Task: estimate the vdW-DF result for RhCo [P6̄m2, hexagonal] (under biaxial strain of +2.4% in the (101̄0) plane).
Answer: volume 13.9 Å³/atom

Task: estimate the vdW-DF-cx result for CoInNi [P3m1].
Answer: volume 14.3 Å³/atom

Task: estimate the PET-OMat-S (machine-learned potential) result for ZrVN₂ [R3̄m, rhombohedral] (at p = 8 GPa).
Answer: volume 10.2 Å³/atom

Q: What does optB88-vdW give for cubic PbTiO3 [Pm-3m]?
A: The volume is 12.3 Å³/atom.
Experimentally, PbTiO3 (P4mm) has a volume of 12.62 Å³/atom (298 K, diffraction).

Q: What does GGA-PBE give for HfTiN2 [Pmmn]?
A: The volume is 10.7 Å³/atom.

Task: estimate the CHGNet 0.3.0 (machine-learned potential) result for Co₃Pt₂Ni₃ [P4̄m2, tetragonal].
Answer: volume 12.1 Å³/atom

Task: estimate the r²SCAN result for NaBiSe₂ [P4/mmm, tetragonal].
Answer: volume 25.8 Å³/atom

Q: What does GGA-PBEsol give for Sr₃Zr₂O₇ [I4/mmm, tetragonal]?
A: The volume is 14.8 Å³/atom.